First-principles data

## SiGe5N8 in Pm, +3% biaxial strain in the (001) plane
GGA-PBE results
average volume per atom: 12.9 Å^3/atom

## Cr2MnSb3 in P-3m1
SevenNet-0 (machine-learned potential) results
average volume per atom: 20.4 Å^3/atom

## barium titanium niobium oxide (Ba₂TiNbO₆) in P4/mmm
SCAN results
density of states N(E) averaged over approximately E_F ± 0.2 eV: 0.201 states/eV per atom

## V5NbC3N3 in P3m1
MACE-MPA-0 (machine-learned potential) results
lowest q = 0 optical phonon frequency ν_opt (minus sign if imaginary): 72.27 cm⁻¹

## BrOV, 2D sheet, ε = +4% along the shortest lattice translation, zero transverse strain
GGA-PBE results
magnetic moment: 0.67 Bohr magnetons per atom

## manganese zinc aluminum telluride (MnZnAl₄Te₈) in C2, -0.5% (001) biaxial strain
MACE-MPA-0 (machine-learned potential) results
strain energy per atom: 0.278 meV atom⁻¹
average in-plane stress (tensile positive): -0.280 GPa

## 2H-WS2 in P63/mmc
B3LYP results
theoretical electronic band gap: 2.00 eV
observed: band gap 1.35 eV (2H, single crystal, 300 K, indirect, optical absorption)

## AsHSr₂ in P4/mmm, -1% (001) biaxial strain
GGA-PBE results
remark: doubtful
density of states N(E) averaged over approximately E_F ± 0.2 eV: 0.037 states/eV per atom

## O₈PbSi₃ in Immm
SevenNet-0 (machine-learned potential) results
E_form: -1.98 eV/atom

## ordered BaCuP₀.₅Sb₀.₅ in P6̄m2
GGA-PBEsol results
density of states N(E) averaged over approximately E_F ± 0.2 eV: 0.222 states/eV per atom

## BaTi2FeF11 in I4/m
PBE+U results
maximum spin magnetic moment on a single atom: 3.770 μB

## cubic BiF₃
PET-MAD-S 1.6+D3(BJ) (machine-learned potential) results
average volume per atom: 11.5 Å^3/atom
observed: volume 12.09 Å³/atom (295 K, diffraction)

## β-tin Ge
GFN1-xTB (tight binding) results
lowest q = 0 optical phonon frequency ν_opt (minus sign if imaginary): 69.68 cm⁻¹

## MgCdC12 in P6/mmm
GGA-PBE results
remark: doubtful: it relaxed to a cell whose proportions differ from the given one's by over 8%
density of states N(E) averaged over approximately E_F ± 0.4 eV: 0.145 states/eV per atom

## C₃Si₆Sn in Cm, under 6 GPa pressure
GGA-PBEsol results
lattice parameter a: 12.49 Å
lattice parameter b: 2.809 Å
lattice constant c: 8.942 Å
mass density: 4.096 g/cc
average nearest-neighbor distance ⟨d_NN⟩: 1.907 Å
minimum distance from C to its nearest neighbors: 1.636 Å

## ZrPdSi2 in P4/mmm
GGA-PBE results
E_form: -0.56 eV/atom

## SnO in Pmn21, +1% uniaxial strain along [001]
PBE+D3(BJ) results
remark: without LO-TO splitting
ω_max(Γ): 466 cm⁻¹

## potassium sodium iron fluoride (KNaFeF₄) in I4mm, uniaxially strained by -2% along [001]
GGA-PBEsol results
maximum spin magnetic moment on a single atom: 3.216 μB
strain energy per atom: 1.477 meV atom⁻¹
uniaxial tensile stress (negative in compression): -1.628 GPa

## Zn2V2SiO7 in P-421m
PBE+U results
E_form: -2.23 eV/atom

## HfSnS2Se2, sheet, +1% uniaxial strain in its plane, at right angles to a shortest lattice vector
r2SCAN meta-GGA results
remark: doubtful
CBM depth below vacuum: 6.23 eV

## Ti3Al5 in Pmmm, +2% uniaxial strain along [100]
DFT-LDA results
density of states N(E) averaged over approximately E_F ± 0.2 eV: 0.599 states/eV per atom

## Hf4ZrC5 in R-3m, -1% biaxial strain in the (0001) plane
PET-OMat-S (machine-learned potential) results
average volume per atom: 12.5 Å^3/atom

## intermetallic RuGa₃ in P4₂/mnm
HSE06@PBE results
theoretical E_g^dir: 1.248 eV

## alpha′-Ag₃In
r2SCAN+D4 results
lowest q = 0 optical phonon frequency ν_opt (minus sign if imaginary): 93.60 cm⁻¹

## monoclinic BaBiO3 in C2/m
GGA-PBEsol results
average volume per atom: 16.4 Å^3/atom
observed: volume 16.51 Å³/atom (diffraction)

## SnGeSi2O8 in P1, -0.75% uniaxial strain along [001]
GGA-PBE results
average volume per atom: 18.3 Å^3/atom

## Sc2O2Se in I4/mmm
GGA-PBEsol results
Hill-averaged shear modulus G_H: 36.97 GPa
polycrystalline Young's modulus (Hill): 99.33 GPa
stiffness matrix element C11: 240.1 GPa
stiffness matrix element C12: 63.96 GPa
stiffness matrix element C13: 42.96 GPa

## AlH3 in R-3c, at 4.5 GPa
GGA-PBE results
remark: without LO-TO splitting
ω_max(Γ): 2006 cm⁻¹

## lanthanum aluminum oxide (La₃AlO₆) in Cm
MACE-MPA-0 (machine-learned potential) results
average volume per atom: 14.9 Å^3/atom

## Ga₂Ge₂Te₅ in P3̄m1, +1.6% biaxial strain parallel to (0001), zero out-of-plane strain
rev-vdW-DF2 results
remark: doubtful
density of states N(E) averaged over approximately E_F ± 0.2 eV: 0.383 states/eV per atom
strain energy per atom: 4.210 meV atom⁻¹

## indium gallium aluminum nitride (InGa₂Al₃N₆) in P3m1
GGA-PBEsol results
average volume per atom: 11.6 Å^3/atom

## low cristobalite (O₂Si), under 3 GPa pressure
Vashishta (force field) results
average volume per atom: 12.1 Å^3/atom
observed: O2Si (P41212) at ambient pressure: volume 14.36 Å³/atom (301 K, diffraction)